Simulation summary

When Bi2Sb2STe5 (R3m, #160) (+2% uniaxial deformation along [11-20]) is calculated with rev-vdW-DF2, the V/N is 32 Å³ per atom.

When NbSnPtS6 (P3m1, #156) is calculated with rev-vdW-DF2, the V/N is 20 Å³ per atom.

We ran DFT-PBEsol on Fe3Ni2 (P4/mmm, #123) and found that its V/N is 11 Å³ per atom.

When Ba2Zn7Cd (P-4m2, #115) is calculated with DFT (r2SCAN), the V/N is 23 Å³ per atom.

We ran AM05 on Ca2PI (P3m1) and found that its V/N is 32 Å³ per atom. As measured, Ca2PI (R-3m) has a volume of 29.75 Å³/atom (diffraction).

We ran DFT (LDA) on MnRhCoGe (F-43m, #216) (+1% uniaxial deformation along [111]) and found that its V/N is 12 Å³ per atom.

When Sr3NiN2O (P4/mmm, #123) is calculated with DFT-PBEsol, the V/N is 18 Å³ per atom.

When Zr4In2AlGa (Cmmm) (+1% biaxial strain in the (001) plane) is calculated with DFT-PBEsol, the V/N is 20 Å³ per atom.

We ran DFT (LDA) on Hf4Ni3 (P6/mmm, #191) and found that its V/N is 15 Å³ per atom.

We ran SevenNet-l3i5 (machine-learned potential) on germanium(IV) oxide (GeO2) (I4_1/amd, #141) and found that its V/N is 11 Å³ per atom. In the lab, GeO2 (P42/mnm) shows a volume of 9.23 Å³/atom (diffraction).

We ran DFT (r2SCAN) on Rh4Ni5 (I4/mmm) and found that its V/N is 12 Å³ per atom.

We ran DFT-PBEsol on Y6ScGaN8 (P2/m) (+1.5% biaxial strain in the (001) plane) and found that its V/N is 14 Å³ per atom.

When AlMo5 (Cmmm, #65) (ε_biax = +1.5% in the (010) plane) is calculated with DFT-PBEsol, the V/N is 15 Å³ per atom.

We ran PET-MAD-S 1.6 (machine-learned potential) on CdHgSe2 (P4/mmm, #123) and found that its V/N is 24 Å³ per atom.

When Mg2ZrCu (I4/mmm) is calculated with DFT-PBEsol, the V/N is 19 Å³ per atom.

When Ti3Co2PtSi3 (Cm) (+2% uniaxial strain along [001]) is calculated with DFT-PBEsol, the V/N is 15 Å³ per atom.